Simulation summary

Q: What does DFT-r2SCAN give for monoclinic TiTa3Nb2C3 (Cm, monoclinic) (+1% biaxial strain in the (001) plane)?
A: The longest distance from Ta to its first shell of neighbours is 2.215 Å and the strain normal to the (001) plane is -0.662 %.

Task: estimate the DFT-PBEsol result for cubic Dy2IrNi (Fm-3m, cubic) (+1% uniaxial strain along [001]).
Answer: magnetic moment 2.41 μB per atom

Q: What does revPBE give for hexagonal TaP (P-6m2, hexagonal)?
A: The formation energy is -0.93 eV per atom.

Task: estimate the DFT-PBE result for orthorhombic BaAg2ZrTe4 (Cmm2, orthorhombic) (-0.5% uniaxial strain along [010]).
Answer: electron effective mass 0.50 electron masses

Task: estimate the MS2 result for hexagonal AlBC (P-6m2, hexagonal).
Answer: density of states within about 0.2 eV of the Fermi level 0.162 states/eV per atom and mean Fermi velocity 10.46 10⁵ m/s

Q: What does LAK give for B2 RuAl (Pm-3m)?
A: The volume is 13.5 Å³ per atom.
Experimentally, RuAl (Pm-3m) has a volume of 13.39 Å³/atom (diffraction).

Task: estimate the DFT (LDA) result for MnRh3B2C2 (P-6m2) (-1.2% uniaxial strain along [0001]).
Answer: mean transverse strain 0.482 %

Q: What does DFT (LDA) give for rhombohedral CuInF4 (R-3m, rhombohedral) (remark: doubtful: it includes the strain energy of another functional's geometry)?
A: The formation energy is -1.99 eV per atom.

Task: estimate the DFT-PBEsol result for NdPd2Si2 (I4/mmm) (+0.8% biaxial strain in the (001) plane).
Answer: volume 17.3 Å³ per atom

Task: estimate the PET-OMAD-S (machine-learned potential) result for m-Ni4B3 (-1.5% biaxial strain in the (100) plane).
Answer: energy relative to the unstrained cell 4.471 meV/atom and mean in-plane stress, positive in tension -5.919 GPa

Q: What does MACE-MPA-0+D3(BJ) (machine-learned potential) give for 1T-SnSe2 (P-3m1, trigonal) (+2% biaxial strain in the (0001) plane, other dimensions held)?
A: The lowest optical phonon at the zone centre (negative if imaginary) is 113.3 cm⁻¹.

Q: What does DFT-PBEsol give for orthorhombic CsSnBr2I (Amm2, orthorhombic) (+1% uniaxial strain along [001])?
A: The volume is 41.1 Å³ per atom.

Task: estimate the r2SCAN+D3(BJ) result for monoclinic CuSe2O5 (C2/c, monoclinic) (remark: not the ground state).
Answer: volume 13.5 Å³ per atom
Experimentally, it has a volume of 13.97 Å³/atom (292 K, diffraction).

Q: What does PBE+U give for orthorhombic BiBO3 (Pnma, orthorhombic) (at 3 GPa)?
A: The calculated smallest direct gap is 3.370 eV.

Q: What does SevenNet-0 (machine-learned potential) give for Ga3PAs2 (Cm)?
A: The energy relative to the Imm2 order is 1.387 meV/atom.

Q: What does DFT-PBEsol give for rhombohedral TiTaW2Mo4 (R-3m, rhombohedral) (-1% biaxial strain in the (0001) plane)?
A: The strain normal to the (0001) plane is 1.164 %.